formula	symmetry	case	method	result	expt.
MnTe	P63mc, hexagonal	cell parameters taken from CdTe	PBEsol	lowest zone-center optical phonon frequency (negative if imaginary) 39.18 1/cm	-
zinc blende HgTe	-	-	PBEsol	average lattice thermal conductivity at 300 K 2.266 W/(m K); isotopically pure lattice thermal conductivity κ_pure at 300 K, averaged over x, y and z 2.277 W/(m K)	thermal conductivity 2.5 W/(m K) (300 K)
Al4B2As3Sb3	P3m1	-	r²SCAN	calculated density 4.314 g/cm3; mean NN distance 2.378 angstrom; unit cell dimension a 4.004 angstrom; average nearest-neighbor distance at the 4-coordinate Al site 2.539 angstrom	-
AlTaZrC	P-6m2, hexagonal	-	r²SCAN	formation energy -0.70 eV/atom	-